## LiCrS2 in No. 12, (001) plane strained biaxially by +0.8%
PBEsol results
total magnetic moment per atom: 0.0 μB per atom

## CaSrCrBiSe6 in F-43m
PBE results
mean atomic volume: 28 Å³/atom

## ScCu2 in No. 139
PBEsol results
average DOS within approximately ±0.2 eV of the Fermi level: 0.385 states/eV per atom
mean Fermi speed: 5.022 10⁵ m/s
melting temperature: 1099 K
observed: melting point = 1263 K

## Ge3Sn3N8 in No. 166, +2% (11-20) biaxial strain, out-of-plane dimension fixed
SevenNet-l3i5 (machine-learned potential) results
total energy per atom referenced to zero strain: 12.61 meV per atom
mean in-plane stress (negative in compression): 7.973 GPa

## LaAu in Cmcm, +4.5% shear strain between [100] and [001]
PBE results
average DOS within approximately ±0.2 eV of the Fermi level: 0.761 states/eV per atom
mean Fermi speed: 4.283 10⁵ m/s

## MgZn3S4 in No. 221
PBE results
mean atomic volume: 17 Å³/atom

## Hf2VN3 in No. 164, (11-20) plane strained biaxially by -1.2%
PBEsol results
average DOS within approximately ±0.4 eV of the Fermi level: 0.481 states/eV per atom
total energy per atom referenced to zero strain: 4.176 meV per atom
mean in-plane stress (negative in compression): -5.299 GPa

## MgZnO2 in No. 26, at the lattice parameters of CdZnO2
HSEsol results
calculated band gap E_g: 3.1 eV
observed: Mg0.5Zn0.5O (alloy): band gap = 4.5 eV (film)

## Pd2GeIn in No. 21, at a pressure of 5 GPa
r2SCAN results
average DOS within approximately ±0.2 eV of the Fermi level: 0.449 states/eV per atom
mean Fermi speed: 6.237 10⁵ m/s

## delafossite AgTaN2, (0001) plane strained biaxially by +1%
MACE-MPA-0 (machine-learned potential) results
total energy per atom referenced to zero strain: 3.054 meV per atom
mean in-plane stress (negative in compression): 3.444 GPa

## CoAuSn8 in No. 21
SevenNet-0 (machine-learned potential) results
polycrystalline shear modulus in the Voigt-Reuss-Hill approximation: 9.35 GPa
VRH Young's modulus: 26.46 GPa
ν (Hill average): 0.414
v_L (polycrystal): 2.805 km/s
transverse sound velocity v_t of the polycrystalline aggregate: 1.072 km/s
Debye temperature Θ_D from the average sound velocity: 124.5 K

## cesium lead iodide in No. 38
PBE+D3(BJ) results
remark: doubtful: it includes the strain energy of another functional's geometry
ΔE (vs. Pm-3m phase): -27.85 meV per atom

## SrMgSe2 in No. 166
PBEsol results
single-crystal elastic constant C13: 35.46 GPa
single-crystal elastic constant C33: 94.00 GPa
single-crystal elastic constant C44: 34.94 GPa
ν (Hill average): 0.264
v_L (polycrystal): 4.569 km/s
transverse sound velocity v_t of the polycrystalline aggregate: 2.589 km/s

## arsenic telluride, isolated sheet
PBE+D3(BJ) results
calculated band gap E_g: 0.5 eV

## ZrTiSnS6, isolated sheet
LDA results
remark: doubtful
E_vac − E_VBM: 6.4 eV

## Pt4ZrSe10 in No. 164
LAK results
remark: doubtful: it includes the strain energy of another functional's geometry
E_form: -0.6 eV per atom

## Cu2ScGaO4 in No. 164
LDA results
single-crystal elastic constant C33: 471.3 GPa
single-crystal elastic constant C44: 24.60 GPa
ν (Hill average): 0.354
v_L (polycrystal): 6.567 km/s
transverse sound velocity v_t of the polycrystalline aggregate: 3.120 km/s
Debye temperature Θ_D from the average sound velocity: 463.1 K

## SiGe in No. 119
PBEsol results
harmonic average of the effective mass of holes over crystal directions: 0.144 mₑ

## Sc2Ti2O7 in No. 12, (010) plane strained biaxially by +1.5%
PBEsol results
m_e*: 3.23 mₑ

## PtCu3 in Pm-3m
PBE results
E_form: -0.1 eV per atom
observed: formation enthalpy = -43.2 kJ/mol

## In3GaAs4 in P-43m
revPBE+D3 results
mean atomic volume: 28 Å³/atom

## InGaAs2 in No. 156
PBE results
lowest optical phonon frequency at Γ (imaginary shown as negative): 46.00 cm-1

## Zr2Ti4NbN7 in No. 166, at a pressure of 12 GPa
PBE results
mean atomic volume: 10 Å³/atom

## Ca4Bi2PN in No. 38, at the lattice parameters of Sr4Bi2PN
PBEsol results
average DOS within approximately ±0.2 eV of the Fermi level: 0.195 states/eV per atom

## Mg2SnSiO6 in No. 146, -1.5% [0001] uniaxial strain
PBEsol results
mean atomic volume: 10 Å³/atom

## B2 WMo
LDA results
E_form: 0.0 eV per atom

## ilmenite-type LiNbO3 in R-3, +2.4% biaxial strain in the (0001) plane
PBEsol results
mean atomic volume: 12 Å³/atom
observed: unstrained LiNbO3 (R-3): volume = 11.26 Å³/atom (diffraction)

## barium indium niobate in No. 38
PBE results
m_e*: 2.43 mₑ

## ScAlN2 in No. 123, (110) plane strained biaxially by -0.8%
MACE-MPA-0 (machine-learned potential) results
total energy per atom referenced to zero strain: 1.737 meV per atom
mean in-plane stress (negative in compression): -3.460 GPa

## polar orthorhombic hafnium oxide in No. 29
PBE0@PBE results
calculated band gap E_g: 7.0 eV
observed: HfO2 (phase not stated): band gap = 6.0 eV

## L21 Co2FeAl
PBE results
mean Fermi speed: 6.377 10⁵ m/s
largest on-site spin moment: 2.742 Bohr magnetons
observed: CoFe0.5Al0.5 (Pm-3m): ordered moment = 2.68 μB (film, 10 nm, for Fe, 300 K, XMCD sum rules)

## Fe2SeTe in No. 99
LDA results
average DOS within approximately ±0.2 eV of the Fermi level: 0.917 states/eV per atom
mean Fermi speed: 2.402 10⁵ m/s
spin polarisation of the electronic states near the Fermi level: -21.08 %
largest on-site spin moment: 1.599 Bohr magnetons